{"compound": "PdTaNbSe6", "system": "ultrathin sheet", "method": "DFT-LDA", "average nearest-neighbour interatomic distance [Å]": 2.497, "thickness between the outermost atoms [Å]": 3.904, "length of lattice vector a [Å]": 3.305, "b-axis lattice constant [Å]": 18.49, "Se-site bond length averaged over the 3 nearest neighbours [Å]": 2.562}
{"compound": "BiGaSe2Te", "space_group": "P3m1, #156", "system": "at 1 GPa", "method": "rev-vdW-DF2", "DOS within ~0.4 eV of EF [states/eV per atom]": 0.246}
{"compound": "Ca3Ti2SnO9", "space_group": "Cm", "method": "MACE-MPA-0 (machine-learned potential)", "remark": "without LO-TO splitting", "ω_max(Γ) [1/cm]": 789}
{"compound": "SrHfP2", "space_group": "R-3m, #166", "system": "at 2 GPa", "method": "revPBE", "DOS within ~0.2 eV of EF [states/eV per atom]": 0.136}
{"compound": "Pt2TlZn", "space_group": "P4/mmm, #123", "method": "DFT-LDA", "DOS within ~0.2 eV of EF [states/eV per atom]": 0.452, "average vF [10⁵ m/s]": 5.288}
{"compound": "Ta3SnSe8", "system": "ultrathin sheet", "method": "DFT-LDA", "DOS within ~0.2 eV of EF [states/eV per atom]": 0.412}
{"compound": "Cs4LiFeBr8", "space_group": "P4/mmm, #123", "method": "PET-OMat-S (machine-learned potential)", "ΔHf [eV atom⁻¹]": -1.45}
{"compound": "CrWMoO9", "space_group": "P2/m, #10", "method": "DFT (PBE)", "theoretical bandgap [eV]": 0.00}
{"compound": "HfTiNb2N4", "space_group": "P2/m, #10", "system": "(001) plane strained biaxially by +0.75%", "method": "DFT (PBE)", "DOS within ~0.2 eV of EF [states/eV per atom]": 0.420, "strain-induced change in total energy [meV/atom]": 1.640, "average in-plane stress (tensile positive) [GPa]": 3.362}
{"compound": "GeSSe", "space_group": "P3m1", "system": "-2.4% biaxial strain in the (0001) plane, other dimensions held", "method": "SevenNet-l3i5+D3(BJ) (machine-learned potential)", "remark": "without LO-TO splitting", "ω_max(Γ) [1/cm]": 340}
{"compound": "BaSi2 (barium silicide)", "space_group": "P6/mmm, #191", "method": "DFT (PBE)", "DOS within ~0.2 eV of EF [states/eV per atom]": 0.600, "average vF [10⁵ m/s]": 5.444}
{"compound": "Ge4SSeTe2", "system": "ultrathin sheet, strained +3.2% along both in-plane axes", "method": "HSE06@PBE", "theoretical minimum direct band gap [eV]": 1.278}
{"compound": "Cs2MnFeF8", "space_group": "P21/c, #14", "method": "PBE+U", "length of lattice vector a [Å]": 6.564, "b-axis lattice constant [Å]": 7.976, "cell parameter along the c axis [Å]": 8.025, "interaxial angle β in the conventional cell [deg]": 90.10}
{"compound": "high-temperature clinoenstatite (magnesium metasilicate)", "system": "-0.5% [100] uniaxial strain", "method": "HSE06@PBE", "theoretical bandgap [eV]": 6.36, "expt.": "unstrained MgSiO3 (enstatite, Pbca): band gap = 8.8 eV (300 K, normal-incidence specular reflectance)"}
{"compound": "InGa3Se4", "space_group": "P3m1, #156", "method": "PET-OMat-S+D3(BJ) (machine-learned potential)", "G_VRH [GPa]": 18.31, "E_Hill [GPa]": 45.91, "second-order elastic constant C11 [GPa]": 83.23, "second-order elastic constant C12 [GPa]": 25.64, "second-order elastic constant C13 [GPa]": 11.89, "second-order elastic constant C33 [GPa]": 38.84}
{"compound": "Li8PbGeO8", "space_group": "Amm2", "method": "DFT (PBE)", "density [g/cm^3]": 4.029, "average nearest-neighbour interatomic distance [Å]": 1.909, "length of lattice vector a [Å]": 6.349, "b-axis lattice constant [Å]": 8.131, "cell parameter along the c axis [Å]": 7.397, "Pb-site bond length averaged over the 4 nearest neighbours [Å]": 2.092}
{"compound": "Sn3Hf3P5N3", "space_group": "P-6, #174", "system": "at the lattice parameters of Sn3Ge3P5N3", "method": "RPBE", "DOS within ~0.4 eV of EF [states/eV per atom]": 0.215}
{"compound": "TiMoS4", "space_group": "P-6m2, #187", "system": "at 0.5 GPa", "method": "optB88-vdW", "theoretical bandgap [eV]": 0.00}
{"compound": "t-hafnium(IV) oxide", "system": "at 4 GPa", "method": "r2SCAN meta-GGA", "remark": "without LO-TO splitting", "ω_max(Γ) [1/cm]": 687, "expt.": "HfO2 (P21/c) at ambient pressure: highest zone-centre phonon = 773 cm⁻¹ (Raman scattering)"}
{"compound": "NbW3S2Se6", "space_group": "P3m1", "system": "+1.2% biaxial strain in the (0001) plane", "method": "r2SCAN+rVV10", "DOS within ~0.4 eV of EF [states/eV per atom]": 0.212}
{"compound": "Sr3SiSe", "space_group": "P3m1", "system": "at 2 GPa", "method": "GW (G₀W₀@LDA)", "theoretical minimum direct band gap [eV]": 1.127}
{"compound": "Nb5N6", "space_group": "P63/mcm, #193", "method": "rSCAN", "remark": "doubtful: it includes the strain energy of another functional's geometry", "ΔHf [eV atom⁻¹]": -1.35}
{"compound": "YLuTa2O8", "space_group": "C2, #5", "system": "(001) plane strained biaxially by -2.4%", "method": "r2SCAN meta-GGA", "length of lattice vector a [Å]": 6.800, "b-axis lattice constant [Å]": 10.65, "cell parameter along the c axis [Å]": 5.058, "density [g/cm^3]": 8.854, "average nearest-neighbour interatomic distance [Å]": 1.961, "d_min(Y–first shell) [Å]": 2.259}
{"compound": "Ba4PbSn5O15", "space_group": "P4/mmm, #123", "method": "r2SCAN meta-GGA", "electron band mass [m₀]": 0.22}
{"compound": "rock-salt sodium bromide", "method": "GW (G₀W₀@PBE)", "theoretical bandgap [eV]": 6.75, "expt.": "band gap = 7.1 eV"}
{"compound": "IrPtSi2", "space_group": "P21/m", "system": "+1% biaxial strain in the (010) plane", "method": "DFT (PBE)", "longest Ir bond length in the first coordination shell [Å]": 3.048, "strain perpendicular to the (010) plane [%]": -0.917}
{"compound": "MgZn3O4", "space_group": "P3m1", "system": "-0.5% biaxial strain in the (11-20) plane", "method": "DFT (PBEsol)", "theoretical bandgap [eV]": 1.10, "expt.": "MgZn3O4 (alloy, P63mc): band gap = 3.83 eV (film, optical absorption)"}
{"compound": "LuGa2AlO6", "space_group": "R3", "method": "SevenNet-0 (machine-learned potential)", "second-order elastic constant C44 [GPa]": 72.20, "Poisson's ratio νH in the Hill approximation": 0.315, "longitudinal acoustic velocity (polycrystalline average) [km/s]": 6.384, "speed of sound (shear waves, polycrystal) [km/s]": 3.315, "Debye temperature derived from elastic moduli [K]": 505.0}
{"compound": "ZrO2", "space_group": "P42/nmc", "method": "DFT (PBEsol)", "remark": "doubtful", "low-frequency dielectric constant": 50.0, "expt.": "static permittivity = 26 (tetragonal, ceramic, 298 K, at 100 kHz)"}
{"compound": "Sr2TiVO6", "space_group": "P4/mmm", "system": "+2.25% shear strain between [100] and [001]", "method": "DFT (PBEsol)", "DOS within ~0.2 eV of EF [states/eV per atom]": 0.258, "spin polarisation of the electronic states near the Fermi level [%]": 34.86, "largest local spin magnetic moment μ_spin [μ_B]": 0.498, "strain-induced change in total energy [meV/atom]": 2.101, "σ_shear [GPa]": 2.601}
{"compound": "Sn3SSe2", "space_group": "Immm, #71", "method": "r2SCAN meta-GGA", "density [g/cm^3]": 5.734, "average nearest-neighbour interatomic distance [Å]": 2.950, "length of lattice vector a [Å]": 4.208, "b-axis lattice constant [Å]": 5.959, "cell parameter along the c axis [Å]": 12.62, "Sn-site bond length averaged over the 6 nearest neighbours [Å]": 2.977}
{"compound": "Ga2Ru", "space_group": "P4/mmm", "method": "DFT (PBE)", "mean atomic volume [Å3/atom]": 17.2}